Calculated properties

Task: estimate the PW91 result for MgHgSe2 (P3m1).
Answer: calculated energy gap 0.3 eV

Task: estimate the WC result for potassium fluoride (Fm-3m) (at a pressure of 6 GPa).
Answer: calculated energy gap 6.9 eV
Experimentally, KF (rocksalt, Fm-3m) at ambient pressure has a band gap of 10.7 eV.

Task: estimate the PBEsol result for NaMgAs (P4/nmm) (-2% biaxial strain in the (001) plane).
Answer: calculated energy gap 1.0 eV

Task: estimate the LDA result for ScTiN2 (P4/mmm) (1/1 SL).
Answer: calculated energy gap 0.0 eV

Q: What does r2SCAN give for ordered TaGe0.5Si1.5 (P4mm)?
A: The calculated energy gap is 0.0 eV.
When TaGe0.5Si1.5 (alloy) is measured, the band gap is 0 eV (metallic, no gap).

Q: What does WC give for NaCl-type lutetium monosulfide ((001) biaxial strain, ε = +0.75%)?
A: The calculated energy gap is 0.0 eV.

Q: What does GW (G0W0@PBEsol) give for alpha-quartz silicon dioxide?
A: The calculated energy gap is 8.8 eV.
Experiment gives it a band gap of 9.0 eV (quartz, approximate).

Q: What does PBE give for 3R-CaSi2 (R-3m) (at 1 GPa)?
A: The calculated energy gap is 0.0 eV.
When CaSi2 (3-layer polytype, R-3m) at ambient pressure is measured, the band gap is 0 eV (metallic, no gap).

Task: estimate the PBE result for NiWMoAl (F-43m) (at the lattice parameters of TiWMoAl).
Answer: calculated energy gap 0.0 eV

Q: What does LDA (VWN) give for L10 PdZn (P4/mmm)?
A: The calculated energy gap is 0.0 eV.

Q: What does HSE06@PBE give for antifluorite K2Se (Fm-3m)?
A: The calculated energy gap is 3.0 eV.

Task: estimate the PBE+D3(BJ) result for wurtzite cadmium sulphide (P63mc) (under biaxial strain of +1.5% in the (0001) plane, other dimensions fixed).
Answer: calculated energy gap 1.3 eV
Experimentally, unstrained CdS (P63mc) has a band gap of 2.4 eV (bulk).

Task: estimate the PBE result for B2NAs (P-4m2) (under biaxial strain of +2% in the (100) plane, other dimensions fixed).
Answer: calculated energy gap 0.0 eV

Task: estimate the PBE result for ZrTa3C4 (Pm-3m).
Answer: calculated energy gap 0.0 eV

Q: What does PBEsol give for CaZn2P2 (P-3m1) (-1% axial strain in the [0001] direction)?
A: The calculated energy gap is 0.7 eV.

Task: estimate the HSE06 result for SbBN2 (P-4m2) (at the lattice parameters of AlBN2).
Answer: calculated energy gap 0.0 eV

Q: What does revPBE give for hexagonal close-packed lutetium (under biaxial strain of +3% in the (0001) plane, other dimensions fixed)?
A: The calculated energy gap is 0.0 eV.
As measured, unstrained Lu (P63/mmc) has a band gap of 0 eV (a metal, no gap).

Task: estimate the HSE06@PBE result for AlB2N3 (I-4m2).
Answer: calculated energy gap 4.6 eV

Task: estimate the r2SCAN result for CaPb3Se4 (Pm-3m).
Answer: calculated energy gap 0.6 eV

Q: What does GW (G0W0@PBE) give for MgZnO2 (P3m1) (+4.5% uniaxial strain along [0001])?
A: The calculated energy gap is 3.4 eV.
Measurements on MgZnO2 (alloy, P63mc) find a band gap of 4.5 eV (film).

Task: estimate the HSE06 result for AlBNAs (R3m) (at a pressure of 6 GPa).
Answer: calculated energy gap 0.9 eV

Q: What does PBEsol0 give for cubic double perovskite lead magnesium tungstate?
A: The calculated energy gap is 4.4 eV.

Task: estimate the GW (G0W0@PBE) result for YAlN2 (P3m1).
Answer: calculated energy gap 2.7 eV

Task: estimate the HSE06@PBE result for zinc-blende ZnS (F-43m) (+0.75% axial strain in the [111] direction).
Answer: calculated energy gap 3.4 eV
When unstrained ZnS (zincblende, F-43m) is measured, the band gap is 3.7 eV (300 K).

Task: estimate the GW (G0W0@LDA) result for zinc-blende indium(III) phosphide (F-43m) ((001) biaxial strain, ε = +1.5%).
Answer: calculated energy gap 1.1 eV
In experiments on unstrained InP (cubic (-43m), F-43m), the band gap is 1.35 eV.

Task: estimate the vdW-DF-cx result for hafnium disilicide (Cmcm) (at the lattice parameters of TiSi2).
Answer: calculated energy gap 0.0 eV
Experimentally, unstrained HfSi2 (Cmcm) has a band gap of 0 eV (metallic, no gap).

Task: estimate the HSE06 result for ordered AlSb0.5P0.5 (P3m1).
Answer: calculated energy gap 0.8 eV

Q: What does GW (G0W0@PBE) give for cubic diamond (carbon) (+0.8% axial strain in the [001] direction)?
A: The calculated energy gap is 5.4 eV.
In the lab, unstrained C (diamond, Fd-3m) shows a band gap of 5.33 eV (298 K).

Task: estimate the r2SCAN result for hcp Zn (P63/mmc) (-2.4% biaxial strain in the (0001) plane).
Answer: calculated energy gap 0.0 eV
In the lab, unstrained Zn (P63/mmc) shows a band gap of 0 eV (a metal, no gap).

Q: What does PBE give for BaAlGeH (P3m1)?
A: The calculated energy gap is 0.7 eV.

Q: What does PBEsol give for L12 MgAg3?
A: The calculated energy gap is 0.0 eV.

Task: estimate the PBE result for ordered Ta0.75Nb0.25C (Cmmm).
Answer: calculated energy gap 0.0 eV